Relaxed structures from a DFT study of Ba on B's site in BAs (F-43m)

They can include metastable forms and reference structures, such as a clean host or a free molecule. Learned potentials proposed many of the starting structures, and made any amorphous part.

A periodic cell (As27B26Ba, net moment 1 μB), relaxed in HSE06:
54
Lattice="-7.1767 0 7.1767 0 7.1767 7.1767 -7.1767 7.1767 0" pbc="T T T"
Ba -7.177 7.184 0.896
As -3.587 3.591 3.523
As -5.99 5.993 3.554
As -8.362 8.366 3.555
B -2.39 2.396 4.729
B -4.785 4.786 4.728
B -7.176 7.179 4.769
As -5.994 3.597 5.909
As -8.375 5.979 5.949
As -3.598 5.996 5.907
As -10.753 8.362 5.907
As -5.976 8.379 5.949
As -8.357 10.761 5.909
B -4.765 2.412 7.011
B -2.41 4.77 7.01
B -7.165 4.786 7.141
B -9.569 7.189 7.141
B -4.782 7.169 7.141
B -7.186 9.572 7.141
As -8.359 3.582 8.316
As -10.774 5.996 8.317
As -5.979 5.983 8.335
As -8.372 8.376 8.335
As -3.576 8.362 8.317
As -5.992 10.777 8.315
As -10.764 10.768 8.363
As -12.568 8.967 8.771
As -8.96 12.567 8.771
B -9.567 4.788 9.516
B -7.175 7.179 9.529
B -4.784 9.57 9.516
B -7.161 2.478 9.603
B -4.807 4.81 9.572
B -11.884 7.194 9.601
B -2.467 7.164 9.602
B -9.544 9.548 9.571
B -7.19 11.881 9.602
As -8.374 5.981 10.713
As -5.976 8.378 10.713
As -10.71 8.36 10.793
As -8.355 10.71 10.796
As -13.172 10.826 10.797
As -10.818 13.175 10.794
B -7.177 4.806 11.925
B -9.556 7.176 11.917
B -4.795 7.182 11.918
B -7.174 9.552 11.924
B -11.951 9.582 11.956
B -9.576 11.953 11.956
As -8.397 8.389 13.017
As -13.131 13.147 13.019
As -10.763 10.768 13.157
B -9.549 9.552 14.279
B -11.978 11.983 14.279

A periodic cell (As27B26Ba, charge +3, net moment 2 μB), relaxed in HSE06:
54
Lattice="-7.1767 0 7.1767 0 7.1767 7.1767 -7.1767 7.1767 0" pbc="T T T"
B -2.39 2.39 0.006
B -4.783 4.783 0.011
Ba -7.215 7.218 0.66
As -3.586 3.586 3.533
As -6.012 6.011 3.533
As -8.339 8.34 3.541
B -2.381 2.383 4.707
B -4.794 4.791 4.704
B -4.788 0.053 4.767
B -7.116 2.388 4.762
B -9.571 4.779 4.81
B -0.054 4.792 4.771
B -2.391 7.115 4.757
B -7.174 7.174 4.769
B -4.778 9.572 4.81
As -5.978 3.634 5.933
As -3.638 5.979 5.93
As -10.714 8.37 5.932
As -8.372 10.717 5.934
As -8.363 5.985 5.961
As -5.986 8.365 5.961
B -4.729 2.441 7.021
B -2.446 4.733 7.021
B -7.165 4.797 7.156
B -9.553 7.182 7.156
B -4.797 7.167 7.155
B -7.183 9.553 7.156
As -8.347 3.601 8.336
As -10.747 5.999 8.336
As -3.601 8.348 8.336
As -5.999 10.747 8.336
As -5.983 5.984 8.352
As -8.366 8.365 8.352
As -10.762 10.764 8.459
As -12.606 8.914 8.696
As -8.913 12.608 8.694
B -9.568 4.78 9.539
B -7.175 7.175 9.546
B -4.78 9.568 9.539
B -7.143 2.461 9.581
B -4.821 4.822 9.602
B -2.458 7.146 9.581
B -11.898 7.197 9.571
B -9.527 9.528 9.601
B -7.199 11.897 9.569
As -8.371 5.976 10.716
As -5.976 8.371 10.716
As -10.734 8.37 10.802
As -8.369 10.733 10.804
As -13.155 10.801 10.811
As -10.798 13.155 10.809
As -8.58 8.574 12.876
As -12.972 12.976 12.917
As -10.764 10.765 13.177

A periodic cell (As27B26Ba, charge +2, net moment 1 μB), relaxed in DD-RSH-CAM with forces of up to 0.18 eV/Å left:
54
Lattice="-7.1767 0 7.1767 0 7.1767 7.1767 -7.1767 7.1767 0" pbc="T T T"
Ba -7.401 7.41 0.725
As -3.577 3.577 3.531
As -6.007 6.007 3.518
As -8.344 8.344 3.56
B -7.103 2.382 4.745
B -2.378 2.38 4.725
B -4.791 4.786 4.697
B -2.388 7.1 4.739
B -9.569 4.773 4.798
B -7.167 7.168 4.769
B -4.772 9.572 4.799
As -5.97 3.622 5.93
As -3.63 5.97 5.925
As -10.72 8.351 5.92
As -8.353 10.725 5.923
As -8.359 5.975 5.955
As -5.975 8.362 5.955
B -4.729 2.417 7.015
B -2.426 4.731 7.014
B -7.157 4.789 7.153
B -9.55 7.173 7.154
B -4.79 7.16 7.153
B -7.174 9.551 7.154
As -8.337 3.591 8.336
As -10.749 5.974 8.322
As -3.59 8.338 8.336
As -8.353 8.354 8.345
As -5.974 10.75 8.321
As -5.972 5.973 8.354
As -10.753 10.752 8.453
As -12.59 8.895 8.7
As -8.897 12.587 8.697
B -9.559 4.775 9.535
B -11.901 7.171 9.547
B -7.166 7.167 9.548
B -4.775 9.56 9.534
B -7.173 11.898 9.546
B -4.811 4.811 9.611
B -9.515 9.517 9.592
B -14.303 9.65 9.613
B -9.644 14.305 9.61
As -8.351 5.954 10.721
As -5.954 8.351 10.72
As -10.737 8.358 10.785
As -8.353 10.735 10.787
As -13.164 10.817 10.831
As -10.814 13.163 10.827
B -7.175 4.802 11.965
B -4.795 7.177 11.956
As -8.607 8.599 12.817
As -13.125 13.138 13.08
As -10.775 10.777 13.172
B -9.572 9.572 14.335
B -11.974 11.976 14.322

A periodic cell (As27B26Ba, net moment 1 μB), relaxed in DD-RSH-CAM with forces of up to 0.11 eV/Å left:
54
Lattice="-7.1767 0 7.1767 0 7.1767 7.1767 -7.1767 7.1767 0" pbc="T T T"
Ba -7.176 7.184 0.902
As -3.587 3.591 3.523
As -5.99 5.993 3.554
As -8.361 8.365 3.555
B -2.39 2.396 4.729
B -4.785 4.786 4.728
B -7.176 7.179 4.771
As -5.995 3.598 5.909
As -8.375 5.979 5.949
As -3.599 5.997 5.906
As -10.752 8.362 5.907
As -5.976 8.379 5.949
As -8.356 10.76 5.909
B -4.765 2.412 7.009
B -2.41 4.77 7.008
B -7.165 4.786 7.142
B -9.569 7.189 7.142
B -4.782 7.169 7.142
B -7.186 9.572 7.142
As -8.359 3.581 8.315
As -10.776 5.996 8.316
As -5.978 5.983 8.335
As -8.373 8.376 8.335
As -3.575 8.362 8.316
As -5.992 10.778 8.315
As -10.764 10.768 8.365
As -12.566 8.97 8.773
As -8.962 12.565 8.773
B -9.567 4.788 9.515
B -7.175 7.179 9.529
B -4.783 9.571 9.515
B -7.163 2.476 9.604
B -4.807 4.811 9.572
B -11.887 7.192 9.601
B -2.465 7.166 9.602
B -9.544 9.548 9.572
B -7.188 11.883 9.602
As -8.375 5.98 10.711
As -5.976 8.378 10.711
As -10.711 8.361 10.792
As -8.356 10.71 10.795
As -13.172 10.825 10.796
As -10.818 13.174 10.793
B -7.178 4.807 11.925
B -9.556 7.175 11.916
B -4.795 7.183 11.918
B -7.172 9.552 11.924
B -11.951 9.582 11.957
B -9.577 11.953 11.957
As -8.394 8.385 13.017
As -13.135 13.15 13.019
As -10.763 10.768 13.158
B -9.547 9.55 14.278
B -11.98 11.985 14.279

A periodic cell (As27B26Ba, charge +3, net moment 2 μB), relaxed in DD-RSH-CAM:
54
Lattice="-7.1767 0 7.1767 0 7.1767 7.1767 -7.1767 7.1767 0" pbc="T T T"
B -2.388 2.389 0.007
B -4.784 4.784 0.012
Ba -7.217 7.22 0.657
As -3.586 3.586 3.534
As -6.012 6.012 3.534
As -8.338 8.34 3.542
B -2.381 2.383 4.708
B -4.794 4.792 4.704
B -4.789 0.055 4.767
B -7.114 2.387 4.762
B -9.571 4.778 4.81
B -0.055 4.792 4.771
B -2.39 7.114 4.756
B -7.174 7.174 4.771
B -4.778 9.572 4.81
As -5.978 3.635 5.934
As -3.638 5.98 5.93
As -10.713 8.369 5.932
As -8.371 10.717 5.934
As -8.363 5.985 5.961
As -5.986 8.365 5.961
B -4.73 2.439 7.02
B -2.444 4.734 7.019
B -7.166 4.796 7.156
B -9.553 7.182 7.156
B -4.797 7.168 7.155
B -7.183 9.553 7.157
As -8.347 3.601 8.336
As -10.747 5.998 8.336
As -3.601 8.348 8.336
As -5.998 10.747 8.336
As -5.983 5.984 8.351
As -8.366 8.365 8.351
As -10.762 10.764 8.457
As -12.604 8.916 8.701
As -8.914 12.606 8.699
B -9.568 4.779 9.539
B -7.175 7.175 9.546
B -4.779 9.568 9.539
B -7.146 2.459 9.581
B -4.822 4.823 9.602
B -2.456 7.149 9.581
B -11.901 7.194 9.57
B -9.527 9.528 9.601
B -7.196 11.899 9.569
As -8.371 5.976 10.714
As -5.976 8.371 10.714
As -10.735 8.37 10.801
As -8.369 10.733 10.803
As -13.155 10.801 10.811
As -10.798 13.155 10.809
As -8.58 8.575 12.874
As -12.973 12.978 12.918
As -10.764 10.765 13.178

A periodic cell (As27B26Ba, charge +2, atomic moments summing to 0.6 μB), relaxed in HSE06 with forces of up to 0.19 eV/Å left:
54
Lattice="-7.1767 0 7.1767 0 7.1767 7.1767 -7.1767 7.1767 0" pbc="T T T"
Ba -7.399 7.407 0.724
As -3.577 3.577 3.53
As -6.006 6.006 3.518
As -8.345 8.345 3.561
B -7.104 2.383 4.744
B -2.378 2.38 4.724
B -4.79 4.785 4.697
B -2.389 7.102 4.739
B -9.569 4.774 4.798
B -7.166 7.167 4.769
B -4.774 9.571 4.799
As -5.969 3.623 5.929
As -3.629 5.969 5.926
As -10.72 8.352 5.92
As -8.353 10.725 5.923
As -8.36 5.976 5.959
As -5.976 8.362 5.958
B -4.727 2.419 7.015
B -2.428 4.729 7.014
B -7.156 4.789 7.154
B -9.55 7.175 7.155
B -4.789 7.158 7.154
B -7.176 9.551 7.155
As -8.338 3.591 8.336
As -10.749 5.974 8.322
As -3.59 8.339 8.336
As -8.356 8.356 8.348
As -5.974 10.749 8.321
As -5.973 5.974 8.357
As -10.753 10.752 8.455
As -12.592 8.892 8.693
As -8.894 12.589 8.692
B -9.558 4.775 9.534
B -11.898 7.172 9.547
B -7.167 7.168 9.549
B -4.775 9.559 9.533
B -7.174 11.895 9.546
B -4.811 4.811 9.611
B -9.517 9.518 9.593
B -14.301 9.651 9.612
B -9.646 14.303 9.61
As -8.352 5.954 10.722
As -5.953 8.352 10.722
As -10.738 8.358 10.785
As -8.354 10.737 10.787
As -13.164 10.817 10.831
As -10.814 13.163 10.827
B -7.175 4.801 11.964
B -4.794 7.176 11.956
As -8.605 8.598 12.818
As -13.124 13.136 13.08
As -10.774 10.776 13.17
B -9.573 9.574 14.333
B -11.973 11.975 14.32

A periodic cell (As27B26Ba, charge +1), relaxed in HSE06 with forces of up to 0.12 eV/Å left:
54
Lattice="-7.1767 0 7.1767 0 7.1767 7.1767 -7.1767 7.1767 0" pbc="T T T"
Ba -7.199 7.176 0.904
As -3.597 3.58 3.509
As -6.013 5.995 3.532
As -8.361 8.344 3.537
B -2.394 2.379 4.702
B -4.802 4.782 4.699
B -7.185 7.169 4.763
B -4.785 9.571 4.789
As -5.999 3.613 5.902
As -3.636 5.983 5.898
As -10.736 8.354 5.9
As -8.372 10.726 5.903
As -8.379 5.974 5.95
As -5.991 8.364 5.95
B -4.75 2.423 6.982
B -2.446 4.738 6.981
B -7.173 4.783 7.144
B -9.57 7.178 7.145
B -4.8 7.158 7.144
B -7.197 9.554 7.144
As -8.368 3.578 8.31
As -10.779 5.985 8.311
As -5.992 5.976 8.344
As -8.378 8.361 8.344
As -3.592 8.35 8.311
As -6.001 10.76 8.309
As -10.773 10.757 8.456
As -12.596 8.937 8.678
As -8.952 12.574 8.68
B -9.575 4.779 9.513
B -7.185 7.168 9.54
B -4.796 9.557 9.512
B -7.148 2.481 9.586
B -4.835 4.819 9.606
B -2.491 7.131 9.585
B -11.884 7.204 9.58
B -9.535 9.519 9.605
B -7.221 11.858 9.581
As -8.387 5.967 10.714
As -5.984 8.369 10.714
As -10.726 8.348 10.81
As -8.361 10.703 10.815
As -13.185 10.814 10.817
As -10.825 13.167 10.814
B -7.199 4.803 11.935
B -9.564 7.152 11.92
B -4.811 7.184 11.927
B -7.17 9.537 11.931
B -9.584 11.944 11.966
As -8.411 8.38 13.015
As -13.143 13.14 13.03
As -10.772 10.757 13.165
B -9.556 9.539 14.281
B -11.99 11.974 14.281

A periodic cell (As27B26Ba, atomic moments summing to 0.6 μB), relaxed in HSE06:
54
Lattice="-7.1767 0 7.1767 0 7.1767 7.1767 -7.1767 7.1767 0" pbc="T T T"
Ba -7.177 7.183 0.894
As -3.587 3.591 3.522
As -5.99 5.992 3.555
As -8.362 8.366 3.556
B -2.39 2.397 4.728
B -4.784 4.785 4.727
B -7.176 7.179 4.771
As -5.993 3.598 5.908
As -3.598 5.996 5.906
As -10.753 8.363 5.906
As -8.358 10.761 5.909
As -8.375 5.98 5.953
As -5.976 8.378 5.953
B -4.764 2.413 7.01
B -2.411 4.769 7.01
B -7.163 4.786 7.141
B -9.57 7.19 7.142
B -4.781 7.168 7.142
B -7.187 9.572 7.142
As -8.359 3.583 8.314
As -10.775 5.996 8.316
As -5.978 5.982 8.338
As -8.373 8.376 8.338
As -3.576 8.362 8.316
As -5.992 10.777 8.315
As -10.764 10.767 8.364
As -12.568 8.967 8.771
As -8.96 12.568 8.771
B -9.566 4.788 9.514
B -7.175 7.179 9.53
B -4.784 9.57 9.514
B -7.162 2.478 9.603
B -4.807 4.81 9.573
B -11.885 7.192 9.601
B -2.467 7.165 9.602
B -9.545 9.548 9.573
B -7.189 11.882 9.601
As -8.375 5.98 10.713
As -5.976 8.378 10.712
As -10.711 8.359 10.794
As -8.354 10.711 10.796
As -13.174 10.825 10.797
As -10.818 13.175 10.794
B -7.178 4.806 11.925
B -9.556 7.175 11.917
B -4.796 7.183 11.918
B -7.172 9.553 11.923
B -11.952 9.581 11.957
B -9.575 11.954 11.957
As -8.396 8.389 13.016
As -13.132 13.147 13.019
As -10.764 10.767 13.155
B -9.548 9.552 14.277
B -11.978 11.983 14.278

A periodic cell (As27B26Ba, charge -1), relaxed in HSE06 with forces of up to 0.41 eV/Å left:
54
Lattice="-7.1767 0 7.1767 0 7.1767 7.1767 -7.1767 7.1767 0" pbc="T T T"
Ba -7.191 7.184 0.898
As -3.587 3.592 3.53
As -5.982 5.984 3.565
As -8.37 8.374 3.568
B -2.395 2.4 4.745
B -4.781 4.782 4.743
B -7.175 7.179 4.774
As -5.997 3.579 5.911
As -3.578 5.997 5.909
As -10.774 8.361 5.911
As -8.355 10.779 5.911
As -8.379 5.976 5.953
As -5.972 8.382 5.952
B -4.783 2.399 7.029
B -2.393 4.783 7.027
B -7.164 4.78 7.139
B -9.576 7.19 7.14
B -4.775 7.168 7.138
B -7.187 9.578 7.139
As -8.358 3.575 8.318
As -10.781 5.995 8.319
As -5.973 5.978 8.333
As -8.377 8.38 8.333
As -3.571 8.362 8.319
As -10.763 10.768 8.277
As -5.991 10.783 8.317
As -12.538 8.997 8.855
As -8.986 12.542 8.851
B -9.567 4.787 9.512
B -4.79 4.793 9.542
B -7.175 7.179 9.52
B -9.56 9.565 9.542
B -4.783 9.571 9.513
B -7.179 2.467 9.614
B -11.896 7.174 9.609
B -2.458 7.184 9.612
B -7.17 11.893 9.61
As -8.373 5.982 10.71
As -5.978 8.376 10.71
As -10.709 8.361 10.774
As -8.356 10.71 10.775
As -13.169 10.826 10.778
As -10.819 13.172 10.775
B -7.168 4.8 11.917
B -9.56 7.187 11.91
B -4.79 7.172 11.911
B -11.95 9.582 11.95
B -7.183 9.559 11.915
B -9.576 11.953 11.949
As -8.397 8.392 13.009
As -13.131 13.144 13.012
As -10.762 10.767 13.149
B -9.551 9.554 14.274
B -11.975 11.979 14.274

A periodic cell (As27B26Ba, charge +3, atomic moments summing to 1.1 μB), relaxed in HSE06:
54
Lattice="-7.1767 0 7.1767 0 7.1767 7.1767 -7.1767 7.1767 0" pbc="T T T"
B -2.391 2.391 0.005
B -4.782 4.782 0.011
Ba -7.215 7.218 0.656
As -3.586 3.586 3.534
As -6.012 6.012 3.533
As -8.339 8.34 3.54
B -2.38 2.382 4.707
B -4.794 4.792 4.703
B -4.788 0.053 4.767
B -7.115 2.388 4.761
B -9.57 4.78 4.809
B -0.054 4.791 4.771
B -2.391 7.115 4.756
B -7.174 7.175 4.77
B -4.78 9.571 4.809
As -5.977 3.635 5.933
As -3.638 5.979 5.93
As -10.713 8.37 5.932
As -8.372 10.716 5.934
As -8.363 5.985 5.963
As -5.986 8.365 5.963
B -4.728 2.441 7.019
B -2.446 4.732 7.019
B -7.165 4.797 7.157
B -9.553 7.182 7.158
B -4.797 7.167 7.156
B -7.184 9.554 7.158
As -8.348 3.602 8.336
As -10.747 5.997 8.338
As -3.601 8.349 8.337
As -5.997 10.747 8.338
As -5.983 5.984 8.355
As -8.366 8.366 8.355
As -10.762 10.764 8.459
As -12.606 8.914 8.696
As -8.913 12.608 8.694
B -9.567 4.779 9.54
B -7.175 7.175 9.548
B -4.779 9.568 9.54
B -7.144 2.461 9.579
B -4.821 4.822 9.603
B -2.458 7.147 9.58
B -11.899 7.196 9.57
B -9.528 9.529 9.601
B -7.198 11.897 9.569
As -8.371 5.976 10.717
As -5.976 8.371 10.717
As -10.735 8.37 10.801
As -8.368 10.734 10.803
As -13.156 10.801 10.811
As -10.797 13.156 10.809
As -8.581 8.576 12.875
As -12.971 12.975 12.917
As -10.764 10.765 13.174

A periodic cell (As27B26Ba, charge +2, atomic moments summing to 0.6 μB), relaxed in DD-RSH-CAM with forces of up to 0.16 eV/Å left:
54
Lattice="-7.1767 0 7.1767 0 7.1767 7.1767 -7.1767 7.1767 0" pbc="T T T"
Ba -7.395 7.402 0.719
As -3.577 3.577 3.532
As -6.006 6.006 3.519
As -8.344 8.344 3.559
B -7.105 2.384 4.743
B -2.377 2.38 4.725
B -4.789 4.785 4.699
B -2.39 7.103 4.738
B -9.569 4.775 4.799
B -7.167 7.168 4.769
B -4.775 9.572 4.8
As -5.969 3.622 5.93
As -3.628 5.97 5.926
As -10.72 8.352 5.92
As -8.353 10.725 5.923
As -8.36 5.976 5.958
As -5.976 8.362 5.957
B -4.728 2.418 7.014
B -2.426 4.73 7.014
B -7.157 4.79 7.154
B -9.55 7.174 7.156
B -4.79 7.159 7.154
B -7.175 9.551 7.156
As -8.338 3.592 8.336
As -10.748 5.974 8.323
As -3.591 8.339 8.336
As -8.356 8.356 8.348
As -5.974 10.749 8.321
As -5.973 5.974 8.357
As -10.753 10.752 8.457
As -12.59 8.894 8.695
As -8.895 12.587 8.694
B -9.559 4.775 9.536
B -11.898 7.171 9.548
B -7.168 7.168 9.55
B -4.775 9.56 9.535
B -7.173 11.895 9.547
B -4.812 4.812 9.613
B -9.517 9.518 9.594
B -14.302 9.651 9.612
B -9.646 14.304 9.61
As -8.352 5.955 10.723
As -5.954 8.352 10.722
As -10.739 8.359 10.785
As -8.355 10.737 10.787
As -13.165 10.816 10.829
As -10.813 13.164 10.825
B -7.175 4.8 11.962
B -4.793 7.176 11.954
As -8.609 8.602 12.816
As -13.118 13.13 13.073
As -10.774 10.776 13.17
B -9.575 9.575 14.335
B -11.972 11.973 14.321

A periodic cell (As27B26Ba, charge +1), relaxed in DD-RSH-CAM with forces of up to 0.12 eV/Å left:
54
Lattice="-7.1767 0 7.1767 0 7.1767 7.1767 -7.1767 7.1767 0" pbc="T T T"
Ba -7.199 7.176 0.898
As -3.597 3.58 3.51
As -6.013 5.995 3.531
As -8.36 8.343 3.536
B -2.393 2.379 4.703
B -4.802 4.783 4.7
B -7.185 7.169 4.764
B -4.785 9.571 4.79
As -5.999 3.613 5.902
As -8.379 5.974 5.949
As -3.636 5.984 5.898
As -10.736 8.353 5.9
As -5.991 8.364 5.95
As -8.371 10.726 5.903
B -4.751 2.421 6.981
B -2.445 4.74 6.981
B -7.173 4.784 7.144
B -9.57 7.178 7.145
B -4.8 7.159 7.145
B -7.197 9.554 7.145
As -8.368 3.578 8.311
As -10.778 5.985 8.311
As -5.992 5.976 8.343
As -8.378 8.361 8.343
As -3.592 8.35 8.311
As -6.001 10.759 8.31
As -10.773 10.757 8.459
As -12.595 8.939 8.68
As -8.953 12.572 8.681
B -9.575 4.779 9.515
B -7.185 7.168 9.54
B -4.795 9.557 9.514
B -7.149 2.482 9.587
B -4.836 4.82 9.608
B -2.491 7.132 9.586
B -11.884 7.204 9.581
B -9.534 9.518 9.606
B -7.22 11.857 9.582
As -8.386 5.967 10.714
As -5.984 8.369 10.714
As -10.727 8.348 10.808
As -8.361 10.704 10.814
As -13.185 10.813 10.816
As -10.824 13.167 10.813
B -7.199 4.802 11.934
B -9.565 7.153 11.92
B -4.81 7.183 11.926
B -7.17 9.538 11.93
B -9.585 11.943 11.967
As -8.415 8.384 13.011
As -13.139 13.136 13.026
As -10.772 10.757 13.165
B -9.557 9.54 14.282
B -11.989 11.973 14.282

A periodic cell (As27B26Ba, atomic moments summing to 0.6 μB), relaxed in DD-RSH-CAM:
54
Lattice="-7.1767 0 7.1767 0 7.1767 7.1767 -7.1767 7.1767 0" pbc="T T T"
Ba -7.177 7.184 0.89
As -3.587 3.591 3.522
As -5.99 5.993 3.554
As -8.361 8.366 3.555
B -2.39 2.396 4.728
B -4.785 4.786 4.727
B -7.176 7.179 4.771
As -5.993 3.598 5.908
As -3.599 5.995 5.906
As -10.753 8.363 5.907
As -8.358 10.76 5.909
As -8.374 5.98 5.952
As -5.977 8.378 5.952
B -4.763 2.414 7.009
B -2.412 4.767 7.009
B -7.163 4.786 7.142
B -9.569 7.19 7.143
B -4.782 7.168 7.143
B -7.187 9.572 7.143
As -8.359 3.583 8.315
As -10.774 5.996 8.316
As -5.978 5.982 8.338
As -8.373 8.376 8.338
As -3.576 8.362 8.316
As -5.992 10.776 8.315
As -10.764 10.767 8.369
As -12.566 8.969 8.77
As -8.962 12.566 8.769
B -9.566 4.788 9.516
B -7.175 7.179 9.531
B -4.784 9.57 9.516
B -7.162 2.478 9.603
B -4.808 4.811 9.575
B -11.885 7.192 9.601
B -2.467 7.166 9.602
B -9.544 9.547 9.575
B -7.189 11.881 9.602
As -8.374 5.98 10.713
As -5.976 8.378 10.713
As -10.712 8.36 10.792
As -8.355 10.712 10.795
As -13.173 10.823 10.796
As -10.816 13.175 10.793
B -7.177 4.804 11.924
B -9.558 7.176 11.916
B -4.794 7.182 11.917
B -7.173 9.555 11.923
B -11.952 9.581 11.958
B -9.575 11.954 11.958
As -8.401 8.393 13.012
As -13.128 13.143 13.015
As -10.764 10.767 13.155
B -9.55 9.553 14.278
B -11.977 11.982 14.279

A periodic cell (As27B26Ba, charge -1), relaxed in DD-RSH-CAM with forces of up to 0.23 eV/Å left:
54
Lattice="-7.1767 0 7.1767 0 7.1767 7.1767 -7.1767 7.1767 0" pbc="T T T"
Ba -7.177 7.19 0.875
As -3.587 3.591 3.531
As -5.982 5.984 3.565
As -8.37 8.375 3.568
B -2.395 2.4 4.746
B -4.781 4.782 4.745
B -7.175 7.179 4.774
As -5.997 3.579 5.911
As -3.579 5.998 5.909
As -10.773 8.361 5.911
As -8.354 10.779 5.911
As -8.379 5.976 5.952
As -5.972 8.382 5.952
B -4.779 2.403 7.028
B -2.396 4.78 7.028
B -7.164 4.78 7.14
B -9.576 7.19 7.141
B -4.776 7.168 7.14
B -7.187 9.578 7.14
As -8.359 3.576 8.318
As -10.781 5.995 8.319
As -5.974 5.978 8.334
As -8.377 8.38 8.334
As -3.571 8.362 8.319
As -10.764 10.768 8.284
As -5.991 10.782 8.317
As -12.54 8.994 8.849
As -8.987 12.54 8.848
B -9.567 4.787 9.515
B -4.791 4.794 9.545
B -7.175 7.179 9.523
B -9.56 9.564 9.545
B -4.784 9.571 9.515
B -7.179 2.466 9.613
B -11.897 7.174 9.608
B -2.455 7.184 9.611
B -7.171 11.894 9.61
As -8.373 5.982 10.712
As -5.978 8.376 10.712
As -10.712 8.361 10.772
As -8.357 10.712 10.774
As -13.171 10.824 10.776
As -10.817 13.173 10.774
B -7.165 4.799 11.918
B -9.562 7.189 11.911
B -4.79 7.169 11.913
B -7.185 9.561 11.916
B -11.951 9.581 11.95
B -9.576 11.953 11.95
As -8.399 8.394 13.009
As -13.129 13.143 13.015
As -10.763 10.766 13.149
B -9.552 9.556 14.274
B -11.974 11.978 14.274

A periodic cell (As27B26Ba, charge +3, atomic moments summing to 1.2 μB), relaxed in DD-RSH-CAM:
54
Lattice="-7.1767 0 7.1767 0 7.1767 7.1767 -7.1767 7.1767 0" pbc="T T T"
B -2.392 2.392 0.006
B -4.781 4.781 0.011
Ba -7.215 7.218 0.651
As -3.586 3.586 3.535
As -6.012 6.012 3.534
As -8.338 8.34 3.541
B -2.38 2.382 4.709
B -4.793 4.792 4.705
B -4.787 0.052 4.766
B -7.116 2.389 4.76
B -9.57 4.78 4.809
B -0.053 4.79 4.77
B -2.392 7.116 4.755
B -7.174 7.174 4.771
B -4.78 9.571 4.809
As -5.977 3.634 5.934
As -3.638 5.98 5.93
As -10.713 8.369 5.932
As -8.371 10.717 5.935
As -8.364 5.985 5.963
As -5.986 8.365 5.962
B -4.73 2.439 7.019
B -2.444 4.734 7.019
B -7.165 4.797 7.157
B -9.553 7.182 7.158
B -4.797 7.167 7.157
B -7.183 9.553 7.158
As -8.348 3.602 8.336
As -10.747 5.997 8.338
As -3.602 8.349 8.337
As -5.997 10.746 8.338
As -5.983 5.984 8.354
As -8.366 8.366 8.354
As -10.762 10.764 8.459
As -12.605 8.915 8.698
As -8.913 12.607 8.695
B -9.568 4.779 9.541
B -7.175 7.175 9.548
B -4.779 9.568 9.541
B -7.146 2.461 9.58
B -4.822 4.822 9.603
B -2.458 7.149 9.581
B -11.899 7.195 9.57
B -9.528 9.529 9.601
B -7.197 11.897 9.569
As -8.37 5.976 10.717
As -5.976 8.371 10.717
As -10.736 8.371 10.8
As -8.369 10.734 10.802
As -13.156 10.8 10.809
As -10.797 13.155 10.807
As -8.584 8.58 12.872
As -12.968 12.972 12.914
As -10.764 10.765 13.173
